formula  space group  system  method  remark  result  measured
gas-phase reaction HfEt(OMe)3 → HfH(OMe)3 + C2H4  -  -  transition-state theory on r2SCAN-D4//PBE0-D3(BJ)  not checked against measurements  log10 k∞ (s⁻¹) at 200 °C -2.9; log10 k∞ (s⁻¹) at 300 °C -0.1; log10 k∞ (s⁻¹) at 400 °C 1.9  -
anatase TiO2  I4_1/amd, no. 141  point defect Sc(Ti)  HSE  not checked against measurements  highest stable defect charge state 3 e; lower end of the stable charge-state range -1 e  -
a-HfO2 with a surface OH coverage of 6.7 per nm²  -  reaction C3H9OSi* + H2 → C3H10OSi + H* at a full inhibitor layer of (dimethylamino)trimethylsilane (bound by SiMe3(NMe2) + H* → SiC3H9* + C2H7N; 2.5 per nm²), 1.19 nm² supercell, gas pressure 10 Pa  transition-state theory on optB88-vdW//r2SCAN+rVV10  r2SCAN+rVV10 missed its lab check on layers' densities and losses; one patch of a glass that a learned potential made  log10(net TOF / s⁻¹) at 150 °C, without competing reactions -18.1; log10(net TOF / s⁻¹) at 250 °C, without competing reactions -13.9; log10(net TOF / s⁻¹) at 350 °C, without competing reactions -11.3; log10(net TOF / s⁻¹) at 450 °C, without competing reactions -9.5  -
Ge  -  (F(i)–Si(Ge)) defect complex, at the measured lattice, charge +1, atom: Ge with 1 F at 1.99 Å and 3 Ge at 2.42 Å, 2.0 Å from the defect  HSE06 ΔSCF on r2SCAN geometries  such values missed their lab check; one k-point can split like atoms by about 0.3 eV  EB(Ge 2p) − EB(Ge 2p, perfect crystal) 1.08 eV  -
GaP  -  point defect Va(Ga), charge -1, spin 1, about C3v symmetry, nucleus: Ga with 4 P at 2.34 to 2.37 Å, 2.34 Å from the atom with the most spin, mean of 3 alike  HSE  the isotropic part lacks core polarization  ⁶⁹Ga A-tensor eigenvalue of least magnitude -21.9 MHz; middle principal value of A(⁶⁹Ga) by magnitude -23.9 MHz; ⁶⁹Ga principal hyperfine coupling constant (largest in magnitude) -25.1 MHz  -
hydrogen interstitial (H_i) in amorphous InGaZnO4  -  sample average, EF set to the CBM, μ = ½E(H2)  HSE06 (relaxed in HSE06)  a learned potential made the glass; the activation energy is too high, to judge by measurements  sum of the lowest formation energy and the long-range migration barrier, charge +1 0.36 eV  -
clean Rh(111)  -  surface Rh atom (bonded to 9 Rh, and to Si of the adsorbate; 0.1 Å above the adsorbate-free surface's top heavy atom) beside reacted SiCl4 (split into Cl3Si (on Rh) and Cl (on Rh)), at a coverage of 1.01/nm²  r2SCAN+rVV10  other products may be lower  shortest Rh–Rh bond 2.64 Å; largest bonded Rh–Rh distance 2.74 Å; distance from surface Rh to the bonded Si atom of the adsorbate 2.21 Å  -
Mo(110), with half a layer of O in threefold hollows (2×1)  -  surface Mo atom (bonded to 2 O and 10 Mo, and to N of the adsorbate; 1.0 Å below the adsorbate-free surface's top heavy atom) beside intact adsorbed NO, coverage 0.89 per nm²  PBEsol ΔSCF on r2SCAN+rVV10 geometries  a bond of the surface opens  binding energy Eb of the molybdenum 3d5/2 level with respect to the Fermi energy after calibration to one experimental line 228.46 eV; XPS chemical shift of Mo 3d5/2 from the substrate component 0.56 eV  -
(CH3)2NNH2* + O* → CH3N(CH2)NH2* + OH* on Ru(0001)  -  -  RPBE//rev-vdW-DF2  not checked against measurements  reaction energy at infinite separation of the adsorbed species 0.36 eV  -
Zn3N2  Ia-3  -  r2SCAN+rVV10//rev-vdW-DF2  on a k-mesh that can miss the band edges  theoretical VBM–CBM gap 0.05 eV  Zn3N2 (Ia-3): band gap 0.99 eV (film, optical gaps extrapolated to remove the Moss-Burstein shift)
the gas-phase ion-pair formation e⁻ + SiH2(OtBu) → SiH(OtBu)⁺ + H⁻ + e⁻  -  -  B2GP-PLYP-D3(BJ)//ωB97X-D3(BJ)  not checked against measurements  thermochemical threshold Eth(0 K) 9.71 eV  -
alpha-quartz SiO2  -  (Mg(Si)–F(O)) defect complex, charge -1, C1 symmetry, atom: the defect's F, with 1 Si and 1 Mg as neighbours  PBEsol at r2SCAN's lattice  -  highest local vibrational mode (LVM) frequency with only this atom allowed to move 654 1/cm  -